First-principles data

DFT-r2SCAN run on Ga3Fe2Mn4 (C2/m) finished: bulk modulus = 109 GPa
DFT-r2SCAN run on La3Ge2Si2 (Immm) finished: bulk modulus = 75 GPa
DFT-r2SCAN run on Mn3Cs2S4 (Ibam) finished: bulk modulus = 29 GPa
r2SCAN+U run on NiGeO2 (P2_1/c) finished: bulk modulus = 32 GPa
DFT-r2SCAN run on Cu3RhMg2 (R-3m) finished: bulk modulus = 120 GPa
DFT-r2SCAN run on Mn5GeSi2 (Amm2) finished: bulk modulus = 141 GPa
DFT-r2SCAN run on InAu3Ag3 (P6_3/m) finished: bulk modulus = 117 GPa
DFT-r2SCAN run on MgKP (P6_3/mmc) finished: bulk modulus = 31 GPa
DFT-r2SCAN run on K2NiH5 (P4/mmm) finished: bulk modulus = 18 GPa
DFT-r2SCAN run on K2LiVO4 (C2/m) finished: bulk modulus = 41 GPa
DFT-r2SCAN run on NiFe2B (I-4) finished: bulk modulus = 217 GPa
DFT-r2SCAN run on Mn3C2 (R-3c) finished: bulk modulus = 241 GPa
r2SCAN+U run on Fe11O12 (P-1) finished: bulk modulus = 172 GPa
r2SCAN+rVV10 run on Ca6HfSe8 (Fm-3m) finished: bulk modulus = 48 GPa
DFT-r2SCAN run on AgGaGeS4 (AGGS) (P1) finished: bulk modulus = 34 GPa
DFT-r2SCAN run on Pt12Si5 (P4/n) finished: bulk modulus = 219 GPa
DFT-r2SCAN run on monetite (dicalcium phosphate) (P1) finished: bulk modulus = 80 GPa
r2SCAN+rVV10 run on chalcopyrite copper gallium telluride (I-42d), without spin polarization finished: bulk modulus = 58 GPa [experiment: CuGaTe2 (I-42d): bulk modulus 51.5 GPa (from speeds of sound)]
DFT-r2SCAN run on Ca4N2BrF (Pm) finished: bulk modulus = 39 GPa
r2SCAN+U run on VGaMgO4 (Imma) finished: bulk modulus = 179 GPa
DFT-r2SCAN run on Sc2GeS (R-3m) finished: bulk modulus = 86 GPa
r2SCAN+U run on Ca2MnF6 (P-3m1) finished: bulk modulus = 97 GPa
r2SCAN+rVV10 run on SnAlLiS4 (I-4) finished: bulk modulus = 32 GPa
DFT-r2SCAN run on Zn2CaN2 (P-3m1) finished: bulk modulus = 135 GPa